Computed values

When hexagonal Al3Cu2IrHf3 [P-62m, No. 189] (12 GPa) is calculated with r2SCAN, the lattice parameter along the a axis is 6.326 Å, the unit-cell edge length c is 3.977 Å, the ρ is 11.27 g/cm³, the ⟨dNN⟩ is 2.525 Å and the mean bond length between the Cu site and its 9 nearest neighbours is 2.637 Å.
We ran HSE06 on GaAlB2As4 [Amm2] and found that its lattice parameter along the a axis is 3.649 Å, its unit-cell parameter b is 7.296 Å, its unit-cell edge length c is 10.78 Å, its ρ is 4.836 g/cm³ and its ⟨dNN⟩ is 2.213 Å.
We ran HSE06+D3 on triclinic C4H12P10S8 [P-1, No. 2] (2 GPa) and found that its lattice parameter along the a axis is 5.743 Å, its unit-cell parameter b is 8.261 Å, its unit-cell edge length c is 11.28 Å, its ρ is 2.065 g/cm³ and its ⟨dNN⟩ is 1.599 Å.
We ran r2SCAN on tetragonal GaPt2Cr [P4/mmm, No. 123] and found that its lattice parameter along the a axis is 3.986 Å, its unit-cell edge length c is 3.720 Å, its ρ is 14.38 g/cm³ and its ⟨dNN⟩ is 2.726 Å.
When monoclinic C24H20O4 [P21/c, No. 14] is calculated with r²SCAN+D3(BJ) (remark: doubtful: two programs disagree under rVV10), the lattice parameter along the a axis is 11.99 Å and the unit-cell parameter b is 4.924 Å. Measurements on it find a = 9.172, b = 6.048, c = 9.545 Å (290 K, synchrotron powder XRD, on the paper's own axes).
When Sn2S3Se [P3m1] (+3% biaxial strain in the (0001) plane) is calculated with r²SCAN+D3(BJ), the lattice parameter along the a axis is 3.811 Å, the unit-cell edge length c is 23.50 Å, the ρ is 4.636 g/cm³, the ⟨dNN⟩ is 2.629 Å, the minimum first-shell distance around S is 2.611 Å and the distance from S to its farthest first-shell neighbor is 2.618 Å.
When rhombohedral CAl4Cl6O [R3m, No. 160] (1 GPa) is calculated with HSE06+D3, the lattice parameter along the a axis is 12.31 Å, the unit-cell edge length c is 6.917 Å, the ρ is 1.914 g/cm³, the ⟨dNN⟩ is 1.944 Å, the minimum first-shell distance around O is 1.132 Å and the distance from O to its farthest first-shell neighbor is 1.132 Å.
When monoclinic C4H9N5 [C2/c, No. 15] (-1.5% (001) biaxial strain) is calculated with HSE06+D3, the lattice parameter along the a axis is 15.78 Å, the unit-cell parameter b is 6.009 Å, the unit-cell edge length c is 12.88 Å, the ρ is 1.394 g/cm³, the ⟨dNN⟩ is 1.150 Å and the minimum first-shell distance around H is 1.066 Å.
When La2CoCrO6 [R-3] is calculated with PBE+U, the lattice parameter along the a axis is 5.541 Å and the unit-cell edge length c is 13.23 Å.
When orthorhombic CuNiRu [Imm2, No. 44] (10 GPa) is calculated with r2SCAN, the lattice parameter along the a axis is 2.502 Å, the unit-cell parameter b is 3.579 Å, the unit-cell edge length c is 7.703 Å, the ρ is 10.75 g/cm³, the ⟨dNN⟩ is 2.502 Å and the minimum first-shell distance around Ni is 2.502 Å.
We ran r2SCAN on triclinic Mg2As2O7 (magnesium pyroarsenate) [P-1, No. 2] and found that its lattice parameter along the a axis is 4.806 Å, its unit-cell parameter b is 5.408 Å, its unit-cell edge length c is 10.68 Å, its ρ is 3.952 g/cm³ and its ⟨dNN⟩ is 1.741 Å. In the lab, Mg2As2O7 (thortveitite type, C2/m) shows a density of 3.982 g/cm³ (directly measured density).
When tetragonal Zn3NiTi8 [P4/mmm, No. 123] is calculated with r2SCAN, the lattice parameter along the a axis is 2.997 Å, the unit-cell edge length c is 20.93 Å, the ρ is 5.635 g/cm³ and the ⟨dNN⟩ is 2.715 Å.
We ran r2SCAN on orthorhombic Al2CuIr [Cmme, No. 67] (uniaxially strained by -0.8% along [010]) and found that its lattice parameter along the a axis is 5.081 Å, its unit-cell parameter b is 7.991 Å, its unit-cell edge length c is 5.214 Å, its ρ is 9.717 g/cm³, its ⟨dNN⟩ is 2.539 Å and its minimum first-shell distance around Al is 2.533 Å. When Al2CuIr (Cmme) is measured, a = 5.065 Å (X-ray powder diffraction, on the paper's own axes).
We ran r2SCAN on rhombohedral InBiF6 [R-3, No. 148] and found that its lattice parameter along the a axis is 5.416 Å, its unit-cell edge length c is 15.56 Å, its ρ is 5.517 g/cm³ and its ⟨dNN⟩ is 2.109 Å.
We ran r2SCAN on tetragonal Ta2LaGe2 [I4/mmm, No. 139] and found that its lattice parameter along the a axis is 4.115 Å, its unit-cell edge length c is 12.22 Å, its ρ is 10.37 g/cm³ and its ⟨dNN⟩ is 2.771 Å.
We ran r2SCAN on monoclinic ZnAuPd3 [C2/c, No. 15] and found that its lattice parameter along the a axis is 4.738 Å, its unit-cell parameter b is 13.99 Å, its unit-cell edge length c is 4.755 Å, its ρ is 12.76 g/cm³, its ⟨dNN⟩ is 2.731 Å and its lattice angle β of the conventional cell is 106.2 degrees.